Calculated properties

r2SCAN+rVV10 predicts that Rb2ZnSnTe4 in I-42m has a lattice thermal conductivity κa at room temperature from r2SCAN BTE calculations of 0.97 W/(m K), a b-axis lattice thermal conductivity at room temperature from the Boltzmann transport equation with r2SCAN of 0.97 W/(m K), a κL,c(300 K) from DFT (r2SCAN) + phonon BTE of 2.02 W/(m K), a phonon mean-free-path at a normalised accumulated thermal conductivity of 0.5 at room temperature (Peierls–Boltzmann equation, r²SCAN) of 14.1 nm, a directionally averaged lattice thermal conductivity κl at room temperature for a monoisotopic composition (Peierls–Boltzmann equation, r2SCAN) of 1.33 W/(m K) and a r2SCAN BTE 4ph share of heat-carrying phonon scattering at room temperature of 11.4 %.
r2SCAN+rVV10 predicts that Cd4TeS3 in R3m has a lattice thermal conductivity κa at room temperature from r2SCAN BTE calculations of 4.26 W/(m K), a b-axis lattice thermal conductivity at room temperature from the Boltzmann transport equation with r2SCAN of 4.26 W/(m K), a κL,c(300 K) from DFT (r2SCAN) + phonon BTE of 2.70 W/(m K), a phonon mean-free-path at a normalised accumulated thermal conductivity of 0.5 at room temperature (Peierls–Boltzmann equation, r²SCAN) of 31.4 nm, a directionally averaged lattice thermal conductivity κl at room temperature for a monoisotopic composition (Peierls–Boltzmann equation, r2SCAN) of 3.82 W/(m K) and a r2SCAN BTE 4ph share of heat-carrying phonon scattering at room temperature of 31.8 %.
r2SCAN+rVV10 predicts that orthorhombic Sn2Sr5P6 in No. 55 has a lattice thermal conductivity κa at room temperature from r2SCAN BTE calculations of 2.32 W/(m K), a b-axis lattice thermal conductivity at room temperature from the Boltzmann transport equation with r2SCAN of 2.31 W/(m K), a κL,c(300 K) from DFT (r2SCAN) + phonon BTE of 4.65 W/(m K), a phonon mean-free-path at a normalised accumulated thermal conductivity of 0.5 at room temperature (Peierls–Boltzmann equation, r²SCAN) of 33.5 nm, a directionally averaged lattice thermal conductivity κl at room temperature for a monoisotopic composition (Peierls–Boltzmann equation, r2SCAN) of 3.12 W/(m K) and a r2SCAN BTE 4ph share of heat-carrying phonon scattering at room temperature of 6.2 %.
r2SCAN gives MgGeTeO6 in P-31c a lattice thermal conductivity κa at room temperature from r2SCAN BTE calculations of 14.66 W/(m K), a b-axis lattice thermal conductivity at room temperature from the Boltzmann transport equation with r2SCAN of 14.66 W/(m K), a κL,c(300 K) from DFT (r2SCAN) + phonon BTE of 6.33 W/(m K), a phonon mean-free-path at a normalised accumulated thermal conductivity of 0.5 at room temperature (Peierls–Boltzmann equation, r²SCAN) of 44.4 nm, a directionally averaged lattice thermal conductivity κl at room temperature for a monoisotopic composition (Peierls–Boltzmann equation, r2SCAN) of 12.29 W/(m K) and a r2SCAN BTE 4ph share of heat-carrying phonon scattering at room temperature of 3.7 %.
r2SCAN gives powellite (calcium molybdate) a lattice thermal conductivity κa at room temperature from r2SCAN BTE calculations of 3.60 W/(m K), a b-axis lattice thermal conductivity at room temperature from the Boltzmann transport equation with r2SCAN of 3.60 W/(m K), a κL,c(300 K) from DFT (r2SCAN) + phonon BTE of 3.30 W/(m K), a phonon mean-free-path at a normalised accumulated thermal conductivity of 0.5 at room temperature (Peierls–Boltzmann equation, r²SCAN) of 12.5 nm, a directionally averaged lattice thermal conductivity κl at room temperature for a monoisotopic composition (Peierls–Boltzmann equation, r2SCAN) of 3.53 W/(m K) and a r2SCAN BTE 4ph share of heat-carrying phonon scattering at room temperature of 5.6 %. Measurements on CaMoO4 (I41/a) find a thermal conductivity of 3.95 W/(m K) (in the basal plane, 295 K, quoted from Flournoy and Brixner 1965) and a thermal conductivity of 3.82 W/(m K) (along c, 295 K, quoted from Flournoy and Brixner 1965).
r2SCAN gives cubic BaSnO3 in Pm-3m a lattice thermal conductivity κa at room temperature from r2SCAN BTE calculations of 8.42 W/(m K), a b-axis lattice thermal conductivity at room temperature from the Boltzmann transport equation with r2SCAN of 8.42 W/(m K), a κL,c(300 K) from DFT (r2SCAN) + phonon BTE of 8.42 W/(m K), a phonon mean-free-path at a normalised accumulated thermal conductivity of 0.5 at room temperature (Peierls–Boltzmann equation, r²SCAN) of 15.6 nm, a directionally averaged lattice thermal conductivity κl at room temperature for a monoisotopic composition (Peierls–Boltzmann equation, r2SCAN) of 8.51 W/(m K) and a r2SCAN BTE 4ph share of heat-carrying phonon scattering at room temperature of 12.0 %. In experiments on it, the thermal conductivity is 13.2 W/(m K) (single crystal, 300 K, 3-omega) and the thermal conductivity is 9.7 W/(m K) (cubic, ceramic, 298 K, about 95% dense, laser flash).
r2SCAN predicts that Cu2Al2Te3Se in C2 has a lattice thermal conductivity κa at room temperature from r2SCAN BTE calculations of 8.03 W/(m K), a b-axis lattice thermal conductivity at room temperature from the Boltzmann transport equation with r2SCAN of 7.08 W/(m K), a κL,c(300 K) from DFT (r2SCAN) + phonon BTE of 7.81 W/(m K), a phonon mean-free-path at a normalised accumulated thermal conductivity of 0.5 at room temperature (Peierls–Boltzmann equation, r²SCAN) of 155.6 nm, a directionally averaged lattice thermal conductivity κl at room temperature for a monoisotopic composition (Peierls–Boltzmann equation, r2SCAN) of 7.79 W/(m K) and a r2SCAN BTE 4ph share of heat-carrying phonon scattering at room temperature of 13.5 %.
r2SCAN gives body-centered orthorhombic beryllium hydride a lattice thermal conductivity κa at room temperature from r2SCAN BTE calculations of 11.11 W/(m K), a b-axis lattice thermal conductivity at room temperature from the Boltzmann transport equation with r2SCAN of 16.45 W/(m K), a κL,c(300 K) from DFT (r2SCAN) + phonon BTE of 18.28 W/(m K), a phonon mean-free-path at a normalised accumulated thermal conductivity of 0.5 at room temperature (Peierls–Boltzmann equation, r²SCAN) of 26.7 nm, a directionally averaged lattice thermal conductivity κl at room temperature for a monoisotopic composition (Peierls–Boltzmann equation, r2SCAN) of 15.28 W/(m K) and a r2SCAN BTE 4ph share of heat-carrying phonon scattering at room temperature of 32.0 %.
r2SCAN predicts that rhombohedral RhPb4Sb3O13 in No. 160 has a lattice thermal conductivity κa at room temperature from r2SCAN BTE calculations of 1.49 W/(m K), a b-axis lattice thermal conductivity at room temperature from the Boltzmann transport equation with r2SCAN of 1.49 W/(m K), a κL,c(300 K) from DFT (r2SCAN) + phonon BTE of 1.45 W/(m K), a phonon mean-free-path at a normalised accumulated thermal conductivity of 0.5 at room temperature (Peierls–Boltzmann equation, r²SCAN) of 2.4 nm, a directionally averaged lattice thermal conductivity κl at room temperature for a monoisotopic composition (Peierls–Boltzmann equation, r2SCAN) of 1.48 W/(m K) and a r2SCAN BTE 4ph share of heat-carrying phonon scattering at room temperature of 24.9 %.
r2SCAN predicts that alpha-Ga4GeO8 in No. 12 has a lattice thermal conductivity κa at room temperature from r2SCAN BTE calculations of 9.34 W/(m K), a b-axis lattice thermal conductivity at room temperature from the Boltzmann transport equation with r2SCAN of 22.52 W/(m K), a κL,c(300 K) from DFT (r2SCAN) + phonon BTE of 12.31 W/(m K), a phonon mean-free-path at a normalised accumulated thermal conductivity of 0.5 at room temperature (Peierls–Boltzmann equation, r²SCAN) of 55.8 nm, a directionally averaged lattice thermal conductivity κl at room temperature for a monoisotopic composition (Peierls–Boltzmann equation, r2SCAN) of 15.19 W/(m K) and a r2SCAN BTE 4ph share of heat-carrying phonon scattering at room temperature of 4.4 %.
r2SCAN+D4 gives orthorhombic NbO2I in No. 62 a lattice thermal conductivity κa at room temperature from r2SCAN BTE calculations of 1.11 W/(m K), a b-axis lattice thermal conductivity at room temperature from the Boltzmann transport equation with r2SCAN of 11.58 W/(m K), a κL,c(300 K) from DFT (r2SCAN) + phonon BTE of 11.83 W/(m K), a r2SCAN BTE 4ph share of heat-carrying phonon scattering at room temperature of 6.7 %, a phonon mean-free-path at a normalised accumulated thermal conductivity of 0.5 at room temperature (Peierls–Boltzmann equation, r²SCAN) of 26.5 nm and a directionally averaged lattice thermal conductivity κl at room temperature for a monoisotopic composition (Peierls–Boltzmann equation, r2SCAN) of 8.19 W/(m K).
r2SCAN gives tetragonal In3AgP2Te2 in No. 115 a lattice thermal conductivity κa at room temperature from r2SCAN BTE calculations of 3.14 W/(m K), a b-axis lattice thermal conductivity at room temperature from the Boltzmann transport equation with r2SCAN of 3.14 W/(m K), a κL,c(300 K) from DFT (r2SCAN) + phonon BTE of 1.38 W/(m K), a phonon mean-free-path at a normalised accumulated thermal conductivity of 0.5 at room temperature (Peierls–Boltzmann equation, r²SCAN) of 21.3 nm, a directionally averaged lattice thermal conductivity κl at room temperature for a monoisotopic composition (Peierls–Boltzmann equation, r2SCAN) of 2.56 W/(m K) and a r2SCAN BTE 4ph share of heat-carrying phonon scattering at room temperature of 26.9 %.
r2SCAN predicts that ilmenite sodium bismuthate(V) has a lattice thermal conductivity κa at room temperature from r2SCAN BTE calculations of 6.53 W/(m K), a b-axis lattice thermal conductivity at room temperature from the Boltzmann transport equation with r2SCAN of 6.53 W/(m K), a κL,c(300 K) from DFT (r2SCAN) + phonon BTE of 2.42 W/(m K), a phonon mean-free-path at a normalised accumulated thermal conductivity of 0.5 at room temperature (Peierls–Boltzmann equation, r²SCAN) of 33.3 nm, a directionally averaged lattice thermal conductivity κl at room temperature for a monoisotopic composition (Peierls–Boltzmann equation, r2SCAN) of 5.17 W/(m K) and a r2SCAN BTE 4ph share of heat-carrying phonon scattering at room temperature of 8.0 %.
r2SCAN+rVV10 gives cubic Si3As4 in No. 215 a lattice thermal conductivity κa at room temperature from r2SCAN BTE calculations of 20.43 W/(m K), a b-axis lattice thermal conductivity at room temperature from the Boltzmann transport equation with r2SCAN of 20.43 W/(m K), a κL,c(300 K) from DFT (r2SCAN) + phonon BTE of 20.43 W/(m K), a phonon mean-free-path at a normalised accumulated thermal conductivity of 0.5 at room temperature (Peierls–Boltzmann equation, r²SCAN) of 87.9 nm, a directionally averaged lattice thermal conductivity κl at room temperature for a monoisotopic composition (Peierls–Boltzmann equation, r2SCAN) of 20.72 W/(m K) and a r2SCAN BTE 4ph share of heat-carrying phonon scattering at room temperature of 5.0 %.
r2SCAN gives monoclinic MnK3O3 in No. 14 (remark: without scattering by spins) a lattice thermal conductivity κa at room temperature from r2SCAN BTE calculations of 1.55 W/(m K), a b-axis lattice thermal conductivity at room temperature from the Boltzmann transport equation with r2SCAN of 1.38 W/(m K), a κL,c(300 K) from DFT (r2SCAN) + phonon BTE of 1.87 W/(m K), a directionally averaged lattice thermal conductivity κl at room temperature for a monoisotopic composition (Peierls–Boltzmann equation, r2SCAN) of 1.63 W/(m K) and a phonon thermal conductivity κph in the direction where it is highest, from the Boltzmann equation with r2SCAN at room temperature of 2.14 W/(m K).
r2SCAN predicts that orthorhombic GaSc3O6 in No. 36 has a lattice thermal conductivity κa at room temperature from r2SCAN BTE calculations of 4.57 W/(m K), a b-axis lattice thermal conductivity at room temperature from the Boltzmann transport equation with r2SCAN of 3.27 W/(m K), a κL,c(300 K) from DFT (r2SCAN) + phonon BTE of 5.59 W/(m K), a phonon mean-free-path at a normalised accumulated thermal conductivity of 0.5 at room temperature (Peierls–Boltzmann equation, r²SCAN) of 20.6 nm, a directionally averaged lattice thermal conductivity κl at room temperature for a monoisotopic composition (Peierls–Boltzmann equation, r2SCAN) of 4.48 W/(m K) and a r2SCAN BTE 4ph share of heat-carrying phonon scattering at room temperature of 6.5 %.